tantalum niobium nitride TaNb₂N₃ (space group P6₃/mmc, #194) by DFT-PBEsol → electron-phonon resistivity at 300 K 18 μΩ-cm
TaMo2N3 (space group R32) by DFT-r2SCAN → electron-phonon resistivity at 300 K 33 μΩ-cm
Y2PtNi (space group P4/mmm) by DFT-PBEsol → electron-phonon resistivity at 300 K 11 μΩ-cm
zinc nickel phosphide ZnNiP (space group I4/mmm, #139) by DFT-r2SCAN → electron-phonon resistivity at 300 K 12 μΩ-cm
MgZrRh intermetallic (space group P4/nmm, #129) by DFT-r2SCAN → electron-phonon resistivity at 300 K 25 μΩ-cm
rock-salt TaC (space group Fm-3m) by DFT-r2SCAN (remark: doubtful) → electron-phonon resistivity at 300 K 20 μΩ-cm [expt.: resistivity 25 μΩ cm (298 K)]
cobalt nickel silicide CoNi₃Si₈ (space group Cmmm, #65) by DFT-PBEsol → electron-phonon resistivity at 300 K 10 μΩ-cm
WNb2C3 (space group Cm) by DFT-r2SCAN → electron-phonon resistivity at 300 K 58 μΩ-cm
LaZrNi₄Ga₂ intermetallic (space group P6̄m2, #187) by DFT-PBEsol → electron-phonon resistivity at 300 K 35 μΩ-cm
titanium niobium nitride TiNb₂N₃ (space group P6₃/mmc, #194) by DFT-PBEsol → electron-phonon resistivity at 300 K 25 μΩ-cm
TaMo₂Ga intermetallic (space group P4/mmm, #123) by DFT-PBEsol → electron-phonon resistivity at 300 K 27 μΩ-cm
titanium aluminum arsenide Ti₆Al₂As (space group P6̄2m, #189), at the lattice parameters of Ti₆Ga₂As by DFT-PBEsol → electron-phonon resistivity at 300 K 54 μΩ-cm
Ni₂CuSn intermetallic (space group I4̄m2, #119) by DFT-PBEsol → electron-phonon resistivity at 300 K 9 μΩ-cm
CaAu2Al (space group R-3m) by DFT-r2SCAN → electron-phonon resistivity at 300 K 11 μΩ-cm
tantalum nitride TaN (space group Cmcm, #63) by DFT-r2SCAN → electron-phonon resistivity at 300 K 20 μΩ-cm [expt.: TaN (ε, P-62m): resistivity 128 μΩ cm]
Cu₂PdZn₄ intermetallic (space group I4/mmm, #139) by DFT-r2SCAN → electron-phonon resistivity at 300 K 12 μΩ-cm
molybdenum zirconium niobium nitride MoZr₃Nb₂N₆ (space group P6̄m2, #187) by DFT-r2SCAN → electron-phonon resistivity at 300 K 75 μΩ-cm
titanium indium carbide Ti₃InC (space group Cmmm, #65) by DFT-PBEsol → electron-phonon resistivity at 300 K 47 μΩ-cm
titanium tantalum niobium carbide TiTa₂NbC₄ (space group P4/mmm, #123) by DFT-PBEsol → electron-phonon resistivity at 300 K 17 μΩ-cm
Zr₃C₂As (space group P6₃/mmc, #194) by DFT-r2SCAN → electron-phonon resistivity at 300 K 28 μΩ-cm
L12 Ni3Sn (space group Pm-3m) by DFT-PBEsol (remark: doubtful) → electron-phonon resistivity at 300 K 33 μΩ-cm [expt.: Ni3Sn (P63/mmc): resistivity 6.5 μΩ cm (single crystal, 300 K, resistivity with current along c)]
calcium nickel silicide CaNi₂Si (space group R3̄m, #166) by DFT-r2SCAN → electron-phonon resistivity at 300 K 10 μΩ-cm
hafnium nickel silicide HfNi₂Si₂ (space group I4/mmm, #139) by DFT-r2SCAN → electron-phonon resistivity at 300 K 12 μΩ-cm
ZrTa₂W₃ intermetallic (space group P2/m, #10), at the lattice parameters of TiTa₂W₃ by DFT-PBEsol → electron-phonon resistivity at 300 K 15 μΩ-cm